Simulation summary

BaAl2HfO6 in R32 was studied in rSCAN, where its calculated smallest direct gap equals 3.782 eV.
Within HSE06@PBE, α-HGaO2 in Pnma (+1.5% uniaxial strain along [010], other dimensions held) is found to have a calculated smallest direct gap of 5.173 eV. Experimentally, HGaO2 (Pnma) has a band gap of 5.27 eV (film).
Within PBE0@PBE, rock salt cesium chloride (at 6 GPa) is found to have a calculated smallest direct gap of 6.920 eV. Measurements on CsCl (Pm-3m) at ambient pressure find a band gap of 8.3 eV.
rhombohedral Sc3AlN4 in R-3m, rhombohedral (+2% uniaxial strain along [11-20]) was studied in WC (remark: doubtful: the gap is so narrow that the bands may be crossed or inverted), where its calculated smallest direct gap equals 1.440 eV.
Within PBE0@PBE, monoclinic MgSn3O4 in Cm, monoclinic (+2.4% uniaxial strain along [001]) is found to have a calculated smallest direct gap of 2.753 eV.
trigonal PbSi5C6 in P3m1, trigonal was studied in HSE06@PBE, where its calculated smallest direct gap equals 1.899 eV.
Within GLLB-SC, an ultrathin sheet of CdPb5O6 (+1% uniaxial strain in its plane, at right angles to a shortest lattice vector) is found to have a calculated smallest direct gap of 4.382 eV.
rhombohedral Cs2In2Br3F3 in R3m, rhombohedral (+2.4% biaxial strain in the (0001) plane) was studied in GGA-PBE, where its calculated smallest direct gap equals 2.955 eV.
Within HSE03, hexagonal AlSbO4 (aluminum antimonate) in P6_3mc, hexagonal is found to have a calculated smallest direct gap of 4.093 eV.
cubic ZrPdSn in F-43m, cubic (+1.5% biaxial strain in the (111) plane) was studied in r²SCAN, where its calculated smallest direct gap equals 1.175 eV.
orthorhombic HfSn3O8 in Cmmm, orthorhombic (-1.5% biaxial strain in the (001) plane, other dimensions held) was studied in HSE06@PBE, where its calculated smallest direct gap equals 3.623 eV.
Within GGA-PBEsol, cubic BaSrHf2O6 in Fm-3m, cubic is found to have a calculated smallest direct gap of 3.621 eV.